Computed values

* Sc2TaNbRu4Si4 (Pm): PET-MAD-S 1.6 (machine-learned potential) volume 15.2 A^3/atom
* zinc-blende gallium monoarsenide, +2% uniaxial deformation along [110]: RPBE (remark: without LO-TO splitting) highest phonon wavenumber at q = 0 (without LO–TO splitting) 248 cm^-1; vs measured: unstrained GaAs (F-43m): highest zone-centre phonon 269 cm⁻¹ (far-infrared ellipsometry)
* Sc2AlN3 (P-3m1, #164), -0.8% uniaxial deformation along [0001]: GW (G0W0@PBE) (remark: doubtful: the result may have an error that comes from the set-up or the analysis) calculated band-gap energy 1.39 eV
* NbRh (P4/mmm): DFT-PBE E_form -0.43 eV/atom
* GeSiO4 (Cmmm, #65), +1.5% uniaxial deformation along [100]: GLLB-SC calculated band-gap energy 4.86 eV
* YAl3N4 (Cm): PBE0@PBE calculated band-gap energy 4.28 eV
* Pb3ZrTi2O9 (P4mm, #99): DFT-PBEsol electron effective mass m* 0.80 m₀
* Hf2Rh (I4/mcm, #140), (100) in-plane biaxial strain of -1%: PET-OMAD-S (machine-learned potential) volume 18.7 A^3/atom
* Mg4TeSe3 (R3m, #160), (0001) in-plane biaxial strain of -2%: DFT (r2SCAN) mh* (harmonic average over directions) 0.504 m₀
* face-centered cubic iridium: GFN1-xTB (tight binding) volume 15.2 A^3/atom; vs measured: volume 14.15 Å³/atom (diffraction)
* Sn3Ge3As8 (R3, #146), -3% uniaxial deformation along [0001]: DFT (r2SCAN) volume 25.0 A^3/atom
* LaAlH6 (R-3m, #166), (0001) in-plane biaxial strain of +1%: DFT-PBE volume 9.9 A^3/atom
* MoWO6 (P4/mmm), +1% biaxial strain in the (001) plane: DFT (LDA) calculated band-gap energy 0.00 eV
* NbN (Fm-3m): DFT-PBE mean density of states in a window of roughly ±0.2 eV centred on EF 0.501 states/eV per atom, Voigt–Reuss–Hill shear modulus 124.6 GPa, VRH Young's modulus 329.5 GPa, elastic constant C12 141.5 GPa, elastic constant C44 74.54 GPa, transverse sound velocity vt of the polycrystalline aggregate 3.891 km s⁻¹; vs measured: shear modulus 165 GPa (Voigt average of elastic constants measured by neutron scattering), Young's modulus 400 GPa (sound velocity), C12 134 GPa (295 K, neutron scattering), C44 117 GPa (295 K, neutron scattering); NbN (hexagonal epsilon-NbN, P63/mmc): transverse speed of sound 4.91 km/s (ceramic, 300 K, ultrasonic interferometry)
* InGa2As3 (Imm2, #44), +4.5% uniaxial deformation along [001]: DFT-PBEsol volume 25.2 A^3/atom
* Al5Sb4As (R3m): PBE+D3(BJ) electron effective mass m* 0.12 m₀
* TaWCo6 (P-6m2, #187): PET-OMat-S (machine-learned potential) elastic constant C44 108.7 GPa
* LiSbSe2 (Pmmn): DFT (r2SCAN) volume 23.4 A^3/atom
* SrPbHfTiO6 (Pmmm, #47), (001) in-plane biaxial strain of +3%: MS2 calculated band-gap energy 2.34 eV
* Sn3SSeTe (I4mm, #107), (100) in-plane biaxial strain of +1%: CHGNet 0.3.0 (machine-learned potential) strain-induced change in total energy 0.261 meV/atom, average in-plane stress (σxx + σyy)/2 (tensile > 0) 0.135 GPa
* cubic perovskite SrNbO3, ε = +2% along [001], all other strain components zero: DFT-PBEsol strain-induced change in total energy 4.998 meV/atom, longitudinal stress in uniaxial tension (+) or compression (−) 6.375 GPa
* trigonal Te (P3121): r2SCAN+D3(BJ) volume 33.8 A^3/atom; vs measured: volume 33.77 Å³/atom (diffraction)
* InAlN2 (P3m1, #156), ε = +3% along [0001], all other strain components zero: DFT (r2SCAN) calculated minimum direct band gap 0.798 eV; vs measured: Al0.5In0.5N (alloy, wurtzite, P63mc): optical gap 2.56 eV (film, sputtered on sapphire, degenerate n-type 10^20-10^21 cm-3, Burstein-Moss shifted)
* PbHgSeTe (P63mc, #186), (0001) in-plane biaxial strain of +2.4%: PBE+D3(BJ) cell length a 4.501 Å, lattice constant c 16.46 Å, density 7.064 g cm⁻³, average distance from each atom to its closest neighbor 2.832 Å, shortest Se nearest-neighbour distance 2.626 Å, maximum distance from Se to its first-shell neighbors 2.626 Å